Calculated properties

| Formula | Symmetry | Method | Mean atomic volume [A^3/atom] | experiment |
|---|---|---|---|---|
| PtRh₂Lu₃ | P4/mmm, No. 123 | MS-PBEl | 19.0 | - |
| α-MgH₂ | - | r2SCAN | 10.0 | volume = 10.27 Å³/atom (diffraction) |